{"formula": "Fe₃SSe₂", "sg": "No. 129", "case": "-0.8% biaxial strain in the (001) plane", "xc": "rev-vdW-DF2", "lattice parameter along the a axis [Å]": 3.596, "c-axis length [Å]": 15.97, "ρ_calc [g/cm3]": 5.750, "average nearest-neighbor distance [Å]": 2.227, "min. Fe–1NN distance [Å]": 2.154, "maximum distance from Fe to its first-shell neighbors [Å]": 2.543}
{"formula": "CuAg7O4", "sg": "R-3m", "case": "+1% biaxial strain in the (10-10) plane", "xc": "BLYP+D3(BJ)", "remark": "doubtful: the gap is so narrow that the bands may be crossed or inverted", "computed band gap Eg [eV]": 0.09}
{"formula": "ZnSnO₃", "sg": "No. 155", "xc": "MACE-MPA-0 (machine-learned potential)", "elastic constant C44 [GPa]": 46.28, "νH": 0.357, "speed of sound (longitudinal, polycrystalline) [km s⁻¹]": 5.859, "transverse elastic wave velocity in the polycrystal [km s⁻¹]": 2.766, "Debye temperature (elastic) [K]": 406.5}
{"formula": "Cu₃Sn", "sg": "No. 194", "case": "-1% biaxial strain in the (0001) plane", "experimental value": "unstrained Cu3Sn (Cmcm): volume = 14.29 Å³/atom (293 K, diffraction)", "xc": "LDA", "average volume per atom [Å3/atom]": 13.2}
{"formula": "InAlPSb", "sg": "No. 25", "case": "-1% biaxial strain in the (001) plane", "xc": "HSE06", "computed band gap Eg [eV]": 0.73}
{"formula": "Ga₂TeSe", "case": "freestanding sheet", "xc": "PBEsol", "remark": "doubtful", "ionization potential [eV]": 5.36}
{"formula": "HfZr", "sg": "No. 187", "case": "-3% biaxial strain in the (0001) plane", "xc": "PBEsol", "average volume per atom [Å3/atom]": 21.2}
{"formula": "NiCuAl₂", "sg": "No. 8", "xc": "PBE", "ρ_calc [g/cm3]": 5.687, "average nearest-neighbor distance [Å]": 2.507, "lattice parameter along the a axis [Å]": 8.927, "unit cell dimension b [Å]": 2.908, "c-axis length [Å]": 4.185, "lattice angle β of the conventional cell [°]": 108.7}
{"formula": "Zr₂V₃W₄Mo", "sg": "No. 35", "case": "+1% uniaxial strain along [010]", "xc": "PBEsol", "average volume per atom [Å3/atom]": 15.8}
{"formula": "Fe5Co2", "sg": "Fmmm", "case": "-1.2% biaxial strain in the (001) plane", "xc": "PBE", "maximum distance from Fe to its first-shell neighbors [Å]": 2.478, "ε⊥ (normal to the (001) plane) [%]": 0.826}
{"formula": "GeSi₂O₆", "sg": "No. 5", "case": "-0.75% biaxial strain in the (100) plane", "xc": "PBE", "lattice parameter along the a axis [Å]": 8.840, "unit cell dimension b [Å]": 4.962, "c-axis length [Å]": 5.544, "ρ_calc [g/cm3]": 3.070, "average nearest-neighbor distance [Å]": 1.655, "min. Si–1NN distance [Å]": 1.638}
{"formula": "HfZrSiGeTe₈", "case": "freestanding sheet, -1% uniaxial strain along a shortest lattice vector", "xc": "r2SCAN", "directionally averaged hole effective mass (harmonic mean) [mₑ]": 0.231, "strain energy [meV/atom]": 0.850, "uniaxial membrane stress (negative in compression) [N/m]": -0.749}
{"formula": "LaYO₃", "sg": "No. 156", "xc": "GW (G0W0 from PBE)", "computed direct band gap [eV]": 6.123}
{"formula": "Ni", "sg": "Fm-3m", "experimental value": "C12 = 153 GPa (fcc), C44 = 118 GPa (fcc, single crystal), ordered moment = 0.6 μB (for Ni, reduced to saturation at 0 K)", "xc": "PBEsol", "elastic constant C12 [GPa]": 183.3, "elastic constant C44 [GPa]": 146.4, "maximum site-projected spin moment [μ_B]": 0.591}
{"formula": "ScZn₂Te₃H", "sg": "No. 187", "xc": "PET-MAD-S 1.6 (machine-learned potential)", "enthalpy of formation [eV per atom]": -0.55}
{"formula": "In₂GaAl₃N₆", "sg": "No. 8", "case": "-0.8% uniaxial strain along [010]", "xc": "PBEsol", "lattice parameter along the a axis [Å]": 11.94, "unit cell dimension b [Å]": 3.223, "c-axis length [Å]": 7.818, "ρ_calc [g/cm3]": 5.301, "average nearest-neighbor distance [Å]": 1.938, "min. In–1NN distance [Å]": 2.084}
{"formula": "cubic perovskite CsCdF₃", "sg": "No. 221", "xc": "MS2", "computed direct band gap [eV]": 4.844}
{"formula": "Cu₂TiPd", "sg": "No. 123", "case": "on the lattice of Cu2ZrPd", "xc": "LDA", "N(E) within ~0.2 eV of EF [states/eV per atom]": 1.150, "⟨vF⟩ [10⁵ m/s]": 2.437}
{"formula": "Ca₆As₂Cl₃Br₃", "sg": "No. 47", "case": "-1.5% biaxial strain in the (001) plane", "xc": "PBEsol", "maximum distance from Br to its first-shell neighbors [Å]": 2.905, "ε⊥ (normal to the (001) plane) [%]": 0.395}
{"formula": "Sn₃Si", "sg": "No. 156", "xc": "PBEsol", "enthalpy of formation [eV per atom]": 0.15}
{"formula": "GaAlSe3", "sg": "R3c", "xc": "MACE-MPA-0 (machine-learned potential)", "enthalpy of formation [eV per atom]": -0.58}
{"formula": "AlN", "sg": "No. 187", "experimental value": "AlN (F-43m): smallest direct gap = 5.93 eV (film, spectroscopic ellipsometry)", "xc": "r2SCAN+D3(BJ)", "computed direct band gap [eV]": 2.351}
{"formula": "zincblende InP", "case": "-1.5% biaxial strain in the (001) plane", "experimental value": "unstrained InP (F-43m): volume = 25.41 Å³/atom (diffraction)", "xc": "PBEsol", "average volume per atom [Å3/atom]": 24.9}
{"formula": "HfTi₃C₂N₂", "sg": "No. 25", "xc": "PBEsol", "maximum distance from C to its first-shell neighbors [Å]": 2.206}
{"formula": "ScGaN₂", "sg": "No. 156", "xc": "PBEsol", "enthalpy of formation [eV per atom]": -1.12}
{"formula": "Al2PAs", "sg": "P3m1", "case": "-3% uniaxial strain along [0001], other dimensions held", "xc": "PBEsol", "remark": "without LO-TO splitting", "highest phonon wavenumber at q = 0 (without LO–TO splitting) [1/cm]": 434}
{"formula": "NiCuAl₃", "sg": "No. 156", "xc": "PBEsol", "average volume per atom [Å3/atom]": 14.0}
{"formula": "Sr2RhO2S2", "sg": "Imm2", "case": "+1.5% uniaxial strain along [001], other dimensions held", "xc": "PBE", "average nearest-neighbor distance [Å]": 2.306, "min. S–1NN distance [Å]": 2.354, "maximum distance from S to its first-shell neighbors [Å]": 2.649}
{"formula": "RuAl", "sg": "No. 198", "experimental value": "RuAl (Pm-3m): bulk modulus = 208 GPa (polycrystal, experimental column of Table 8)", "xc": "MACE-MPA-0 (machine-learned potential)", "bulk modulus K [GPa]": 178}
{"formula": "rock-salt InN", "sg": "Fm-3m", "experimental value": "bulk modulus = 170 GPa (rocksalt)", "xc": "LDA", "bulk modulus K [GPa]": 189}
{"formula": "B19 WIr", "sg": "Pmma", "xc": "LDA", "computed band gap Eg [eV]": 0.00}
{"formula": "L12 TiZn₃", "sg": "No. 221", "xc": "SevenNet-0 (machine-learned potential)", "enthalpy of formation [eV per atom]": -0.23}